| compound | symmetry | system | method | remark | atomic volume [Å³/atom] | lab value |
|---|---|---|---|---|---|---|
| β-molybdenum monoboride | Cmcm | +1.2% (100) biaxial strain | HSEsol | - | 10 | unstrained MoB (I41/amd): volume = 10.23 Å³/atom (diffraction) |
| tetragonal Sn$_3$Si$_7$ | I$\bar{4}$m2 | -1% (001) biaxial strain | r2SCAN+rVV10 | - | 24 | - |
| monoclinic Pt$_3$TeS$_5$ | Cm | - | HSE06+D3(BJ) | - | 18 | - |
| K2CaCdSb2 | P-4m2 | -1.2% uniaxial strain along [100] | PET-MAD-S 1.6 (machine-learned potential) | - | 34 | - |
| Zn3MoO6 | R3 | -2% biaxial strain in the (0001) plane | DFT (r2SCAN) | - | 10 | - |
| rock salt columbium carbide | - | uniaxial strain ε = +2.25% along [111] | BEEF-vdW | - | 11 | unstrained NbC (Fm-3m): volume = 11.16 Å³/atom (diffraction) |
| orthorhombic VAl | Cmmm | - | DFT (PBEsol) | - | 14 | - |
| tetragonal CuHg$_2$BS$_4$ | I$\bar{4}$ | uniaxial strain ε = -0.75% along [100] | hybrid DFT (HSE06) | - | 19 | - |
| monoclinic Mg$_2$La$_2$Ag$_2$Si$_3$Ge | C2 | - | hybrid DFT (HSE06) | - | 21 | - |
| rhombohedral Al$_7$P$_3$AsSb$_3$ | R3m | - | DFT (PBEsol) | - | 24 | - |
| tetragonal TaVWRu | P4mm | uniaxial strain ε = -1.5% along [110] | hybrid DFT (HSE06) | - | 15 | - |
| rhombohedral Zr$_2$WV$_3$ | R$\bar{3}$m | - | DFT (PBEsol) | - | 16 | - |
| rhombohedral Mg$_3$Zn$_4$S$_7$ | R3m | - | hybrid DFT (HSE06) | - | 21 | - |
| monoclinic SnPb$_4$SeTe$_4$ | C2/m | - | GFN1-xTB (tight binding) | - | 28 | - |
| tetragonal Rb$_2$MnBr$_4$ | I4/mmm | - | DFT (r2SCAN) | not the ground state | 35 | - |
| tetragonal TaV$_2$Mo$_5$ | I4/mmm | - | PET-OMat-S (machine-learned potential) | - | 15 | - |
| CuBi2ReO6 | C2/m | - | DFT (PBEsol) | - | 13 | - |
| tetragonal Cs$_2$TeCl$_4$I$_2$ | I4/mmm | at a pressure of 1.5 GPa | TM | - | 33 | - |
| tetragonal Ba$_2$SrRuO$_6$ | I4/m | - | DFT (r2SCAN) | not the ground state | 16 | - |
| PbSi7C8 | R3m | - | DFT (r2SCAN) | - | 11 | - |
| monoclinic dialuminum triselenide (Al$_2$Se$_3$) | Cc | - | hybrid DFT (HSE06) | - | 25 | volume = 24.63 Å³/atom (diffraction) |
| tetragonal CdZnO$_2$ | I$\bar{4}$2d | - | DFT (r2SCAN) | - | 14 | - |
| tetragonal InGa$_2$AlAs$_4$ | P$\bar{4}$2m | - | DFT (PBEsol) | - | 24 | - |
| trigonal Sn$_3$S$_2$Se$_2$Te$_2$ | P3m1 | - | r2SCAN+rVV10+SOC | - | 27 | - |
| 9R-ZnS | R3m | - | MACE-MPA-0 (machine-learned potential) | - | 20 | ZnS (4-layer polytype, P63mc): volume = 19.81 Å³/atom (diffraction) |
| rhombohedral CsScSe$_2$ | R$\bar{3}$m | - | DFT (PBEsol) | - | 28 | - |
| hexagonal B$_2$Cl$_3$I$_3$ | P$\bar{6}$ | - | optPBE-vdW | - | 36 | - |
| B2NAs | P-4m2 | +0.8% uniaxial strain along [001] | DFT (PBEsol) | - | 9 | - |
| rhombohedral LiTaSe$_3$ | R3c | - | r2SCAN+D3(BJ)-ATM | - | 22 | - |
| Mo3Si2 | P4/mbm | - | DFT (r2SCAN) | - | 14 | - |
| tetragonal NaAgGa$_2$Te$_4$ | I$\bar{4}$ | - | DFT (r2SCAN) | - | 32 | - |
| Au2InZn3 | P-4m2 | - | DFT (LDA) | - | 19 | - |